| compound | space group | system | method | result | experiment |
|---|---|---|---|---|---|
| ordered Sr$_{0.5}$Ca$_{0.5}$N$_{2}$ | C2, monoclinic | uniaxial strain ε = -1% along [010] | r2SCAN meta-GGA | unit-cell parameter a 6.475 Å; unit-cell parameter b 3.989 Å; unit-cell edge length c 6.681 Å; crystallographic density D$_{x}$ 3.636 g/cm3; mean nearest-neighbour distance 1.614 Å; minimum first-shell distance around Ca 2.308 Å | - |
| GaZr$_{2}$C | C2/m, monoclinic | - | r2SCAN meta-GGA | unit-cell parameter a 5.770 Å; unit-cell parameter b 3.331 Å; unit-cell edge length c 7.278 Å; crystallographic density D$_{x}$ 6.503 g/cm3; mean nearest-neighbour distance 2.466 Å; mean separation ⟨d⟩ between gallium and its 12 closest neighbors 3.141 Å | - |
| L12 Ir$_{3}$Ta | - | - | r2SCAN meta-GGA | unit-cell parameter a 3.898 Å; crystallographic density D$_{x}$ 21.24 g/cm3; mean nearest-neighbour distance 2.756 Å | a = 3.889 Å (diffraction), density 20.6 g/cm³ (approximate) |
| In$_{2}$Ba$_{3}$O$_{5}$Se | P4/mmm, tetragonal | - | HSE06 hybrid DFT | unit-cell parameter a 4.211 Å; unit-cell edge length c 11.73 Å; crystallographic density D$_{x}$ 6.391 g/cm3; mean nearest-neighbour distance 2.416 Å | - |
| GeTiO$_{4}$ | Cc, monoclinic | - | r2SCAN meta-GGA | unit-cell parameter a 5.591 Å; unit-cell edge length c 9.236 Å; crystallographic density D$_{x}$ 2.485 g/cm3; mean nearest-neighbour distance 1.746 Å; lattice parameter β (conventional cell) 91.79 °; minimum first-shell distance around O 1.733 Å | - |
| ordered BeSn$_{0.5}$Ge$_{0.5}$P$_{2}$ | I-4, tetragonal | under biaxial strain of -0.5% in the (001) plane | HSE06 hybrid DFT | unit-cell parameter a 5.258 Å; unit-cell edge length c 10.66 Å; crystallographic density D$_{x}$ 3.756 g/cm3; mean nearest-neighbour distance 2.230 Å; minimum first-shell distance around Be 2.165 Å; maximum first-shell bond length around beryllium 2.191 Å | - |
| ordered Sn$_{0.5}$Ge$_{0.25}$Si$_{0.25}$ | Fmm2, orthorhombic | under biaxial strain of -0.5% in the (100) plane | r2SCAN meta-GGA | unit-cell parameter a 4.257 Å; unit-cell parameter b 10.97 Å; unit-cell edge length c 10.01 Å; crystallographic density D$_{x}$ 4.803 g/cm3; mean nearest-neighbour distance 2.543 Å; minimum first-shell distance around Si 2.472 Å | - |
| ordered Sn$_{0.3}$Ge$_{0.1}$Si$_{0.6}$ | R3m, rhombohedral | - | r2SCAN meta-GGA | unit-cell parameter a 4.102 Å; unit-cell edge length c 50.49 Å; crystallographic density D$_{x}$ 4.044 g/cm3; mean nearest-neighbour distance 2.453 Å; minimum first-shell distance around Ge 2.382 Å; maximum first-shell bond length around germanium 2.568 Å | - |
| Na$_{2}$GeBr$_{2}$Cl$_{2}$ | Cmmm, orthorhombic | uniaxial strain ε = +3% along [010] | r2SCAN meta-GGA | unit-cell parameter a 7.870 Å; unit-cell parameter b 12.25 Å; unit-cell edge length c 3.968 Å; crystallographic density D$_{x}$ 3.033 g/cm3; mean nearest-neighbour distance 2.772 Å; minimum first-shell distance around Br 2.811 Å | - |
| In$_{2}$Ba$_{3}$O$_{6}$ | I4/mmm, tetragonal | uniaxial strain ε = -1% along [110] | r2SCAN meta-GGA | unit-cell parameter a 4.186 Å; unit-cell edge length c 21.72 Å; crystallographic density D$_{x}$ 6.437 g/cm3; mean nearest-neighbour distance 2.252 Å; minimum first-shell distance around Ba 2.571 Å; maximum first-shell bond length around barium 2.776 Å | unstrained In2Ba3O6 (I4/mmm): a = 4.192, c = 21.689 Å (diffraction) |
| LiTaIrAl | F-43m | at 12 GPa | r2SCAN meta-GGA | unit-cell parameter a 6.015 Å; crystallographic density D$_{x}$ 12.42 g/cm3; mean nearest-neighbour distance 2.605 Å; minimum first-shell distance around Li 2.605 Å; maximum first-shell bond length around lithium 2.605 Å; ΔV/V -5.426 % | - |
| Ir$_{7}$Co | Fm-3m, cubic | - | r2SCAN meta-GGA | unit-cell parameter a 7.641 Å; crystallographic density D$_{x}$ 20.91 g/cm3; mean nearest-neighbour distance 2.702 Å | - |
| TaLaBa$_{2}$O$_{6}$ | R-3, rhombohedral | under biaxial strain of -3% in the (0001) plane | r2SCAN meta-GGA | unit-cell parameter a 5.972 Å; unit-cell edge length c 15.42 Å; crystallographic density D$_{x}$ 7.222 g/cm3; mean nearest-neighbour distance 2.162 Å; minimum first-shell distance around O 1.989 Å; maximum first-shell bond length around oxygen 1.989 Å | - |
| SnSr$_{4}$Te$_{5}$ | I4/mmm, tetragonal | uniaxial strain ε = -1.5% along [001] | r2SCAN meta-GGA | unit-cell parameter a 4.705 Å; unit-cell edge length c 32.82 Å; crystallographic density D$_{x}$ 5.062 g/cm3; mean nearest-neighbour distance 3.263 Å; minimum first-shell distance around Sn 3.215 Å; maximum first-shell bond length around tin 3.327 Å | - |
| LaNiAl | P-62m | - | r2SCAN meta-GGA | unit-cell parameter a 7.119 Å; unit-cell edge length c 4.116 Å; crystallographic density D$_{x}$ 6.193 g/cm3; mean nearest-neighbour distance 2.773 Å | - |
| SnZrSSe$_{3}$ | P3m1, trigonal | under 1 GPa | HSE06+D3 | unit-cell parameter a 3.747 Å; unit-cell edge length c 12.11 Å; crystallographic density D$_{x}$ 5.403 g/cm3; mean nearest-neighbour distance 2.639 Å; minimum first-shell distance around S 2.559 Å; maximum first-shell bond length around sulfur 2.559 Å | - |
| ZnMoO4 | P2/c | -4.5% biaxial strain in the (100) plane | HSE06 hybrid DFT | unit-cell parameter a 4.893 Å; unit-cell parameter b 5.526 Å; unit-cell edge length c 4.634 Å; crystallographic density D$_{x}$ 5.972 g/cm3; mean nearest-neighbour distance 1.828 Å; minimum first-shell distance around Mo 1.755 Å | ZnMoO4 (P2/c): a = 4.698, b = 5.738, c = 4.896 Å (single crystal, 293 K, single-crystal X-ray diffraction, on the paper's own axes); unstrained ZnMoO4 (P-1): density 4.34 g/cm³ |
| Zr$_{3}$S$_{2}$Se$_{4}$ | R3, rhombohedral | uniaxial strain ε = +1% along [0001] | r2SCAN+D3(BJ) | unit-cell parameter a 6.485 Å; unit-cell edge length c 18.43 Å; crystallographic density D$_{x}$ 4.849 g/cm3; mean nearest-neighbour distance 2.617 Å; minimum first-shell distance around Se 2.688 Å; maximum first-shell bond length around selenium 2.696 Å | - |
| AcSCl | F-43m, cubic | under biaxial strain of +1% in the (111) plane | r2SCAN meta-GGA | unit-cell parameter a 7.080 Å; crystallographic density D$_{x}$ 5.515 g/cm3; mean nearest-neighbour distance 3.039 Å; minimum first-shell distance around Cl 3.047 Å; maximum first-shell bond length around chlorine 3.072 Å; lattice strain perpendicular to the (111) planes -1.145 % | - |
| Sr2Ca2SbBiO | I4mm | - | r2SCAN meta-GGA | unit-cell parameter a 4.811 Å; unit-cell edge length c 17.09 Å; crystallographic density D$_{x}$ 5.056 g/cm3; mean nearest-neighbour distance 2.784 Å; minimum first-shell distance around Sb 3.296 Å; maximum first-shell bond length around antimony 3.440 Å | - |
| Rh$_{5}$Ta$_{3}$ | Cmmm, orthorhombic | under biaxial strain of -0.8% in the (001) plane | r2SCAN meta-GGA | unit-cell parameter a 7.502 Å; unit-cell parameter b 8.055 Å; unit-cell edge length c 4.003 Å; crystallographic density D$_{x}$ 14.52 g/cm3; mean nearest-neighbour distance 2.673 Å; minimum first-shell distance around Rh 2.639 Å | - |
| γ′-GaSe | - | - | HSE06+D3 | unit-cell parameter a 3.772 Å; unit-cell edge length c 24.51 Å; crystallographic density D$_{x}$ 4.906 g/cm3; mean nearest-neighbour distance 2.452 Å | GaSe (hexagonal, P63/mmc): density 5.03 g/cm³ |
| trigonal BaSi$_{2}$ | P-3m1, trigonal | uniaxial strain ε = -2.4% along [0001] | r2SCAN meta-GGA | unit-cell parameter a 4.073 Å; unit-cell edge length c 5.249 Å; crystallographic density D$_{x}$ 4.260 g/cm3; mean nearest-neighbour distance 2.722 Å; minimum first-shell distance around Ba 3.297 Å; maximum first-shell bond length around barium 3.297 Å | BaSi2 (high-pressure form, EuGe2 type, P-3m1): density 4.26 g/cm³; unstrained BaSi2 (P-3m1): a = 4.047, c = 5.33 Å (diffraction) |
| LaNa$_{3}$O$_{3}$ | Pm-3m, cubic | - | r2SCAN meta-GGA | unit-cell parameter a 4.857 Å; crystallographic density D$_{x}$ 3.708 g/cm3; mean nearest-neighbour distance 2.429 Å | - |